First-principles data

At the PET-OMat-S (machine-learned potential) level, Cu1 O1 (No. 160) shows a cell volume per atom of 11.5 Å³/atom. As measured, Cu1 O1 (C2/c) has a volume of 10.13 Å³/atom (diffraction).
According to rSCAN, NbRuCo4 (F-43m) (+0.75% biaxial strain in the (111) plane) has a DOS within ~0.2 eV of EF of 0.787 states/eV per atom, a spin polarization near the Fermi level of -36.55 % and a highest spin moment of any atom of 1.843 Bohr magnetons.
According to r²SCAN, Cu2 La3 O7 (No. 139) (on the lattice of La3Pd2O7) has a mean nearest-neighbour (NN) spacing of 2.170 Å and a ⟨d⟩ from the Cu site to its 6 NNs of 2.046 Å.
At the r²SCAN level, Al1 Ga6 N2 P5 (No. 8) shows a formation energy per atom of -0.47 eV/atom.